## In₃PS₃ (C222₁, No. 20)
HSE06 results
formation energy from the elements: -0.55 eV per atom

## MoTc₄AlSi₂ (I4/mcm, No. 140)
r2SCAN results
formation energy from the elements: -0.35 eV per atom

## Ge2S3 (P63/mmc)
vdW-DF-cx results
formation energy from the elements: -0.30 eV per atom

## W2Be2SiC4 (R-3m)
HSE06 results
formation energy from the elements: -0.01 eV per atom

## WAlC₂ (P6₃/mmc, No. 194)
r2SCAN results
formation energy from the elements: 0.09 eV per atom

## NiSiO3 (C2/c)
r²SCAN+U results
formation energy from the elements: -2.35 eV per atom

## CdGa3SnP5 (P1)
r²SCAN+rVV10 results
formation energy from the elements: -0.36 eV per atom

## CuCdScO₃ (R3m, No. 160)
r²SCAN+rVV10 results
formation energy from the elements: -2.10 eV per atom

## Li₂ZnGeS₄ (I-4, No. 82)
r2SCAN results
formation energy from the elements: -1.04 eV per atom

## Ti₂Nb₃Co₄CuGe₅ (Pnma, No. 62)
r2SCAN results
formation energy from the elements: -0.46 eV per atom

## TlPF₆ (R-3, No. 148)
r²SCAN+rVV10 results
formation energy from the elements: -2.74 eV per atom

## ErPd2In (Fm-3m)
r²SCAN+rVV10 results
formation energy from the elements: -0.92 eV per atom

## Cd₃BeS₄ (I-42m, No. 121)
HSE06 results
formation energy from the elements: -0.84 eV per atom

## Ba₅Pd₄S (P-4m2, No. 115)
r2SCAN results
formation energy from the elements: -0.92 eV per atom

## Sn4Ge4SeS7 (Pm)
rev-vdW-DF2 results
formation energy from the elements: -0.43 eV per atom

## MoSi₂ (P6₂22, No. 180)
r2SCAN results
formation energy from the elements: -0.45 eV per atom
expt.: MoSi2 (I4/mmm): formation enthalpy -132 kJ/mol, or -0.455 eV/atom (298 K, Knudsen effusion)

## Zn10Ni3O16 (Pmn21)
r²SCAN+U results
formation energy from the elements: -1.35 eV per atom

## AlRhO₃ (R3c, No. 161)
r2SCAN results
formation energy from the elements: -2.07 eV per atom

## TiCoB (Cmcm, No. 63)
r2SCAN results
formation energy from the elements: -0.68 eV per atom

## BeMoO₄ (I-4, No. 82)
r²SCAN+U results
formation energy from the elements: -2.27 eV per atom

## ScHO (P2₁/c, No. 14)
HSE06 results
formation energy from the elements: -2.29 eV per atom

## MgZnF₄ (I-4m2, No. 119)
r2SCAN results
formation energy from the elements: -3.17 eV per atom

## ScNb₂MoC₃H (P4/mmm, No. 123)
PBEsol results
formation energy from the elements: -0.47 eV per atom

## MgRhIrS₄ (Imma, No. 74)
r2SCAN results
formation energy from the elements: -0.85 eV per atom